{"compound": "Pb4SnCGe4", "space_group": "R3m, #160", "method": "PBEsol", "density of states within about 0.2 eV of the Fermi level [states/eV per atom]": 0.210}
{"compound": "nickel oxide", "space_group": "Fm-3m, #225", "system": "-1% (110) biaxial strain", "method": "rigid-ion Morse (force field)", "volume [Å³ per atom]": 9, "expt.": "unstrained NiO (Fm-3m): volume = 9.08 Å³/atom (diffraction)"}
{"compound": "intermetallic Ni3Sn4", "space_group": "C2/m, #12", "method": "LDA", "density of states within about 0.2 eV of the Fermi level [states/eV per atom]": 0.453}
{"compound": "VTiSiGe", "space_group": "Pmm2, #25", "method": "PBE", "volume [Å³ per atom]": 15}
{"compound": "2H-CuScO2", "system": "-1.6% (0001) biaxial strain", "method": "HSE06", "remark": "doubtful: the step to a band edge, which was taken from another method's bands, may not hold here", "computed band gap [eV]": 3.8, "expt.": "unstrained CuScO2 (3-layer polytype, R-3m): optical gap = 3.88 eV (powder, UV-vis absorption spectra)"}
{"compound": "MoNbVSi6", "space_group": "P2", "method": "PBE", "remark": "doubtful: the k-mesh, or the interpolation on it, may be too coarse", "density of states within about 0.2 eV of the Fermi level [states/eV per atom]": 0.404}
{"compound": "GePbCSn", "space_group": "Pmm2, #25", "method": "SevenNet-0 (machine-learned potential)", "remark": "doubtful: it relaxed to a cell whose proportions differ from the given one's by over 8%; without LO-TO splitting", "top optical phonon [cm⁻¹]": 492}
{"compound": "SnO2", "space_group": "P6222", "system": "at 4 GPa", "method": "r2SCAN", "computed band gap [eV]": 2.7, "expt.": "SnO2 (P42/mnm): band gap = 3.5 eV (n-type electrode)"}
{"compound": "strontium zinc antimonide (SrZn2Sb2)", "space_group": "P-3m1, #164", "method": "CHGNet 0.3.0 (machine-learned potential)", "volume [Å³ per atom]": 28, "expt.": "volume = 27.06 Å³/atom (diffraction)"}
{"compound": "h-BN", "space_group": "P63/mmc", "system": "-1.2% biaxial strain in the (0001) plane", "method": "LDA", "remark": "doubtful", "hole mass (harmonic mean over directions) [m_e]": 0.885}
{"compound": "indium gallium aluminum nitride (In3Ga2AlN6)", "space_group": "Cm, #8", "method": "PET-MAD-S 1.6 (machine-learned potential)", "remark": "without LO-TO splitting", "top optical phonon [cm⁻¹]": 712}
{"compound": "SiGe2N4", "space_group": "P2_1/m, #11", "system": "(010) biaxial strain, ε_∥ = +3%, ε_⊥ = 0", "method": "PBEsol", "remark": "doubtful", "hole mass (harmonic mean over directions) [m_e]": 4.180}
{"compound": "alpha-cristobalite silica", "method": "PBE+D3", "energy relative to the C2/c structure [meV/atom]": -0.18}
{"compound": "TiRuP", "space_group": "P-62m", "method": "PBEsol", "lattice constant a [Å]": 6.206, "lattice constant c [Å]": 3.630, "density [g/cm³]": 7.402, "mean distance to the nearest neighbour [Å]": 2.442, "expt.": "a = 6.325 Å (powder X-ray diffraction)"}
{"compound": "GaAlAs2", "space_group": "P3m1", "method": "GFN1-xTB (tight binding)", "remark": "without LO-TO splitting", "top optical phonon [cm⁻¹]": 321}
{"compound": "bismuth aluminum oxide (Bi3AlO6)", "space_group": "Imm2, #44", "method": "PBE", "computed band gap [eV]": 1.3}
{"compound": "ordered Ba0.5Sr0.5Zr0.5Hf0.5O3", "space_group": "F-43m, #216", "method": "PBEsol", "volume [Å³ per atom]": 14}
{"compound": "zinc indium scandium oxide (Zn3InScO6)", "space_group": "R3m, #160", "system": "at the lattice parameters of Zn3InAlO6", "method": "LDA", "mean electron mass [electron masses]": 0.26}
{"compound": "copper indium diselenide", "space_group": "P3m1, #156", "system": "(0001) biaxial strain, ε_∥ = +2%, ε_⊥ = 0", "method": "PBEsol", "remark": "without LO-TO splitting", "top optical phonon [cm⁻¹]": 217, "expt.": "unstrained CuInSe2 (I-42d): highest zone-centre phonon = 212 cm⁻¹ (unpolarised far-infrared reflectivity)"}
{"compound": "omega-phase titanium", "method": "PBEsol", "remark": "doubtful: the average over energy may be far from the value at the Fermi level itself, and can even change the other way", "density of states within about 0.2 eV of the Fermi level [states/eV per atom]": 0.968}
{"compound": "copper gallium tantalum oxide (Cu4GaTaO8)", "space_group": "I-4m2, #119", "method": "PET-OMat-S (machine-learned potential)", "remark": "without LO-TO splitting", "top optical phonon [cm⁻¹]": 832}
{"compound": "D022 VAl3", "space_group": "I4/mmm", "method": "RPBE", "remark": "doubtful", "density of states within about 0.2 eV of the Fermi level [states/eV per atom]": 0.213}
{"compound": "D022 tantalum trialuminide", "system": "at 8 GPa", "method": "SCAN", "volume [Å³ per atom]": 15, "expt.": "TaAl3 (I4/mmm) at ambient pressure: volume = 15.75 Å³/atom (293 K, diffraction)"}
{"compound": "SrCaHf2O6", "space_group": "I-42m", "method": "r2SCAN", "mean electron mass [electron masses]": 0.79}